{"formula": "Sr2CoZnO2Se2", "sg": "P3m1", "case": "-1.5% uniaxial strain along [11-20]", "xc": "DFT (r2SCAN)", "remark": "not the ground state", "magnetic moment per atom [μB/atom]": 0.38}
{"formula": "Cu₂CoSiS₄", "sg": "Pc", "xc": "r2SCAN+rVV10", "remark": "not the ground state", "magnetic moment per atom [μB/atom]": 0.38}
{"formula": "TaCo₅", "sg": "Cmmm", "xc": "DFT (r2SCAN)", "magnetic moment per atom [μB/atom]": 1.07}
{"formula": "Ni₇Ge", "sg": "Fm3̄m", "case": "+1.2% biaxial strain in the (001) plane", "xc": "DFT (r2SCAN)", "magnetic moment per atom [μB/atom]": 0.47}
{"formula": "MnFeB₂", "sg": "Amm2", "case": "+4.5% biaxial strain in the (001) plane", "xc": "AM05", "magnetic moment per atom [μB/atom]": 0.78, "lab value": "unstrained MnFeB2 (alloy, Pnma): saturation moment per atom 0.6816 μB (magnetometry)"}
{"formula": "Co₄Al₃Ge", "sg": "P4/mmm", "case": "-2% biaxial strain in the (001) plane", "xc": "optB86b-vdW", "magnetic moment per atom [μB/atom]": 0.14}
{"formula": "ordered Co₂NiAl₁.₅In₁.₅", "sg": "I4/mmm", "xc": "AM05", "magnetic moment per atom [μB/atom]": 0.14}
{"formula": "TiCo2Sn", "sg": "Fm-3m", "case": "on the lattice of HfCo2Sn", "xc": "MS2", "magnetic moment per atom [μB/atom]": 0.50, "lab value": "unstrained TiCo2Sn (Fm-3m): saturation moment per atom 0.482 μB (at 4.2 or 5 K)"}